{"formula": "VF3", "sg": "Pm-3m", "xc": "PBEsol", "mean atomic volume [Å³ per atom]": 14.1, "lab value": "VF3 (R-3c): volume 12.95 Å³/atom (diffraction)"}
{"formula": "ZnPbPAs", "sg": "R3m", "xc": "PBEsol", "remark": "without LO-TO splitting", "highest-frequency Γ mode without LO–TO splitting [1/cm]": 289}
{"formula": "wurtzite SiGe", "sg": "P63mc", "xc": "PBEsol on HSE06 bands+SOC", "remark": "doubtful", "hole mobility at 300 K averaged over x, y and z [cm² V⁻¹ s⁻¹]": 5436, "hole mobility within the (001) plane at 300 K [cm² V⁻¹ s⁻¹]": 7019, "mean in-plane hole mobility at 300 K (plane of strain) [cm² V⁻¹ s⁻¹]": 7019}
{"formula": "ThCr2Si2-type Ir2SmSi2", "xc": "PBEsol+SOC", "near-Fermi-level density of states (DOS, window half-width ≈ 0.2 eV) [states/eV per atom]": 1.798, "largest local spin magnetic moment μ_spin [μB]": 5.284, "magnitude of the largest atomic orbital magnetic moment [μB]": 1.759}
{"formula": "AgPd", "sg": "Pmmn", "xc": "LDA", "remark": "doubtful", "mean magnitude of the group velocity on the Fermi surface [10⁵ m/s]": 3.740}
{"formula": "hexagonal diamond Si", "sg": "P6_3/mmc", "case": "-1.5% biaxial strain parallel to (0001)", "xc": "r²SCAN", "cell length a [Å]": 3.772, "lattice constant c [Å]": 6.368, "D_calc [g/cm³]": 2.378, "average nearest-neighbor distance [Å]": 2.327, "shortest Si–X distance (X in the first shell) [Å]": 2.327, "maximum distance from Si to its first-shell neighbors [Å]": 2.364, "lab value": "unstrained Si (Si(IV), hexagonal hP4, P63/mmc): a = 3.8, c = 6.28 Å (293 K, metastable phase); unstrained Si (cubic, Fd-3m): density 2.33 g/cm³ (298 K)"}
{"formula": "ZnTe", "sg": "F-43m", "case": "+2.4% uniaxial strain along [110], other dimensions held", "xc": "HSE06", "theoretical minimum direct energy gap [eV]": 2.045, "lab value": "unstrained ZnTe (F-43m): band gap 2.26 eV"}
{"formula": "Pd5Co4", "sg": "I4/mmm", "xc": "EAM (force field)", "polycrystalline shear modulus in the Voigt-Reuss-Hill approximation [GPa]": 61.49, "modulus of elasticity (Hill average) [GPa]": 167.1, "stiffness matrix element C11 [GPa]": 296.2, "stiffness matrix element C12 [GPa]": 120.0, "stiffness matrix element C13 [GPa]": 175.3, "stiffness matrix element C33 [GPa]": 236.4}
{"formula": "Ti2ZrTaN4", "sg": "Pmm2", "xc": "LDA", "remark": "doubtful: it includes the strain energy of another functional's geometry", "heat of formation [eV/atom]": -1.92}
{"formula": "HgCd2MgSeTe3", "sg": "Cm", "xc": "PBEsol", "longitudinal wave speed c_L in a polycrystal [km/s]": 3.176, "polycrystalline shear wave velocity [km/s]": 1.491, "Debye temperature from elastic wave velocities [K]": 156.6}
{"formula": "PtLiAgSb", "sg": "F-43m", "xc": "PBEsol", "remark": "without LO-TO splitting", "highest-frequency Γ mode without LO–TO splitting [1/cm]": 303}
{"formula": "Sc2Ca2O5", "sg": "C2/m", "xc": "r²SCAN", "⟨d⟩ from the Ca site to its 7 NNs [Å]": 2.443}